Computed values

Formula & Symmetry & System & Method & Result & experimental value \\
\hline
D023 ZrAl3 & I4/mmm & Zn_{Al} center (site 2 of 3), with 8.33% zinc & r²SCAN & unit-cell parameter a 3.999 Å; c 17.16 Å; ⟨d_NN⟩ (dopant site, 12-fold coordination) 2.914 Å; change in average atomic volume -0.281 % & - \\
Fe2PtPdB2 & Fmm2 & - & GGA-PBE & unit-cell parameter a 4.596 Å; lattice parameter b 7.365 Å; c 7.730 Å; density ρ 11.04 g/cc; average distance from each atom to its closest neighbor 2.277 Å; average distance from Pd to its 4 nearest neighbors 2.263 Å & - \\
tetragonal CsPb2Br5 & I4/mcm & Ba_{Cs} center, sublattice concentration 1/4 & GGA-PBE & unit-cell parameter a 8.643 Å; c 15.69 Å; ⟨d_NN⟩ (dopant site, 10-fold coordination) 3.590 Å; change in average atomic volume -1.397 % & - \\
sulvanite Cu3VS4 & - & - & GGA-PBE & unit-cell parameter a 5.435 Å & a = 5.38 Å (H2_4, diffraction) \\
Y2GeI2 & R-3m & - & PBE+D3(BJ) & unit-cell parameter a 4.187 Å; c 31.32 Å; density ρ 5.284 g/cc; average distance from each atom to its closest neighbor 2.977 Å; average interlayer spacing 10.44 Å & a = 4.213, c = 31.48 Å (3-layer polytype) \\
ordered InTe0.25Se0.375S0.375 & P3m1 & Pb_{In} center (site 6 of 8), with 12.5% lead & PBE+D3(BJ) & unit-cell parameter a 4.075 Å; c 33.35 Å; ⟨d_NN⟩ (dopant site, 4-fold coordination) 2.927 Å; change in average atomic volume 2.308 % & - \\
CuMnSb & I-4m2 & - & GGA-PBEsol & unit-cell parameter a 4.236 Å; c 5.945 Å & - \\
ordered AlTe0.25Se0.5S0.25 & P3m1 & Br_{Se} center (site 2 of 2), sublattice concentration 1/8 & PBE+D3(BJ) & unit-cell parameter a 3.774 Å; c 16.36 Å; ⟨d_NN⟩ (dopant site, 3-fold coordination) 2.722 Å; change in average atomic volume 0.157 % & - \\
Ga3AsSb2 & P3m1 & Zn_{Ga} center (next to 4 Sb), sublattice concentration 1/12 & GGA-PBE & unit-cell parameter a 4.270 Å; c 10.56 Å; ⟨d_NN⟩ (dopant site, 4-fold coordination) 2.615 Å; change in average atomic volume -0.637 % & - \\
CdMnTe2 & P-3m1 & - & LDA & unit-cell parameter a 4.060 Å; c 6.691 Å; density ρ 7.346 g/cc; average distance from each atom to its closest neighbor 2.831 Å; shortest interatomic distance 2.779 Å & - \\
cristobalite-type boron orthophosphate & I-4, #82 & zinc at the boron position, x_Zn = 20% & r²SCAN & unit-cell parameter a 4.515 Å; c 6.743 Å; ⟨d_NN⟩ (dopant site, 4-fold coordination) 1.872 Å; change in average atomic volume 8.780 % & - \\
Ca & - & (110)-oriented slab, film thickness ~10 Å & GGA-PBEsol & unit-cell parameter a 3.846 Å; lattice parameter b 5.439 Å; average distance from each atom to its closest neighbor 3.810 Å; thickness between the outermost atoms 7.614 Å & - \\
LiBiO3 & R-3c & - & GGA-PBE & unit-cell parameter a 5.456 Å; c 14.46 Å; density ρ 7.052 g/cc; average distance from each atom to its closest neighbor 1.969 Å; shortest interatomic distance 1.926 Å & - \\
Cr3Fe2 & C2/m & - & LDA & unit-cell parameter a 11.47 Å; lattice parameter b 3.911 Å; c 2.371 Å; density ρ 8.418 g/cc; average distance from each atom to its closest neighbor 2.364 Å; lattice parameter β (conventional cell) 96.97 ° & - \\
Ge5Si9 & P1 & - & GGA-PBE & unit-cell parameter a 3.945 Å; lattice parameter b 6.821 Å; c 11.81 Å & - \\
Sn3Si & P-4m2 & - & GGA-PBE & unit-cell parameter a 4.485 Å; c 6.365 Å & - \\
ordered In0.5Al0.5P & P3m1 & Zn_{Al} center (site 1 of 3), with 16.7% zinc & GGA-PBEsol & unit-cell parameter a 4.005 Å; c 19.62 Å; ⟨d_NN⟩ (dopant site, 4-fold coordination) 2.388 Å; change in average atomic volume -0.504 % & - \\
MgAl2H8 & P-3m1 & - & r²SCAN+D3(BJ) & unit-cell parameter a 5.189 Å; density ρ 1.077 g/cc; average distance from each atom to its closest neighbor 1.629 Å; average interlayer spacing 5.711 Å & a = 5.195, c = 5.854 Å (trigonal), density = 1.1 g/cm³ \\
hcp Ti & - & Zr_{Ti} center, sublattice concentration 1/36 & GGA-PBEsol & unit-cell parameter a 2.908 Å; c 4.612 Å; ⟨d_NN⟩ (dopant site, 12-fold coordination) 2.927 Å; change in average atomic volume 0.971 % & - \\
PbCdTe2 & R-3m & - & GGA-PBEsol & unit-cell parameter a 4.406 Å; c 21.48 Å; density ρ 7.930 g/cc; average distance from each atom to its closest neighbor 3.067 Å; shortest interatomic distance 3.021 Å & - \\
Bi2Sb2SeSTe4 & - & sheet & GGA-PBEsol & unit-cell parameter a 4.187 Å; average distance from each atom to its closest neighbor 2.917 Å; thickness between the outermost atoms 7.325 Å; average distance from Se to its 3 nearest neighbors 2.860 Å; average distance from S to its 3 nearest neighbors 2.743 Å & - \\
rock-salt LuBi & Fm-3m & - & GGA-PBEsol & unit-cell parameter a 6.131 Å; density ρ 11.07 g/cc; average distance from each atom to its closest neighbor 3.065 Å; shortest interatomic distance 3.065 Å & a = 6.14 Å (polycrystal, X-ray diffraction) \\
Ca2Y2CAs2 & P-6m2 & - & GGA-PBEsol & unit-cell parameter a 4.157 Å; c 11.76 Å; density ρ 3.961 g/cc; average distance from each atom to its closest neighbor 2.658 Å; shortest interatomic distance 2.400 Å & - \\
ordered Mg0.25Cd0.25Zn0.5O & Pm & Ga_{Cd} center (site 1 of 2), sublattice concentration 1/4 & LDA & unit-cell parameter a 5.257 Å; lattice parameter b 3.276 Å; c 11.37 Å; ⟨d_NN⟩ (dopant site, 4-fold coordination) 1.870 Å; change in average atomic volume -1.592 % & - \\
BN & - & (110) film, about 9 Å thick & GGA-PBE & unit-cell parameter a 2.564 Å; lattice parameter b 3.626 Å; average distance from each atom to its closest neighbor 1.527 Å; thickness between the outermost atoms 7.686 Å & - \\
InBr & Cmcm & Hg_{In} center, sublattice concentration 1/12 & GGA-PBE & unit-cell parameter a 4.705 Å; lattice parameter b 12.64 Å; c 4.433 Å; ⟨d_NN⟩ (dopant site, 5-fold coordination) 3.364 Å; change in average atomic volume -3.708 % & - \\
MoNbTe4 & P-6m2 & - & rVV10 & unit-cell parameter a 3.669 Å; c 14.04 Å & - \\
ordered Ga0.5Al0.5Sb & Pm & - & GGA-PBEsol & unit-cell parameter a 7.493 Å; lattice parameter b 4.347 Å; c 10.60 Å & - \\
Ti2PdNiSi4 & Pm & - & GGA-PBEsol & unit-cell parameter a 5.115 Å; lattice parameter b 3.693 Å; c 5.984 Å & - \\
S & P3221 & P_{S} center, sublattice concentration 1/27 & GGA-PBE & unit-cell parameter a 5.225 Å; c 4.388 Å; ⟨d_NN⟩ (dopant site, 2-fold coordination) 2.124 Å; change in average atomic volume 2.627 % & - \\
Fe2CoNi2 & I4/mmm & Ag_{Ni} center, sublattice concentration 1/10 & GGA-PBEsol & unit-cell parameter a 2.492 Å; c 17.62 Å; ⟨d_NN⟩ (dopant site, 12-fold coordination) 2.563 Å; change in average atomic volume 2.648 % & - \\
pyrochlore Y2Ge2O7 & Fd-3m & Bi substituting for Ge, 1 in 8 & GGA-PBE & unit-cell parameter a 10.14 Å; ⟨d_NN⟩ (dopant site, 6-fold coordination) 2.199 Å; change in average atomic volume 3.698 % & - \\